First-principles data

formula  space group  theory  calculated E_g [eV]  experimental value
orthorhombic Li4(BH4)Cl3  #36  DFT (r2SCAN)  6.98  -
orthorhombic silicon dibromide  #62  hybrid DFT (HSE06)  2.65  -
AuPO3  C2221  hybrid DFT (HSE06)  3.30  -
orthorhombic SrCdAl intermetallic  #74  DFT (PBE)  0.00  -
hexagonal LiPt2Cu intermetallic  #187  DFT (r2SCAN)  0.00  -
HB4O5F3  P21  hybrid DFT (HSE06)  10.02  -
rhombohedral RhBO3  #167  evGW0  3.07  -
tetragonal Li2PbSiS4  #121  DFT (r2SCAN)  2.65  band gap 2.51 eV (tetragonal)
tetragonal Mg2Rh5BeB2 (magnesium rhodium beryllium boride)  #127  DFT (r2SCAN)  0.00  -
orthorhombic Ca4Ti3O10 (calcium titanium oxide)  #61  hybrid DFT (HSE06)  4.03  -
monoclinic antimony trifluoride  #5  HSE06+D3  5.76  SbF3 (Ama2): optical gap 4.3 eV (UV-vis-NIR absorption edge)
ZnIBr  Pmmn  r2SCAN+D4  2.61  -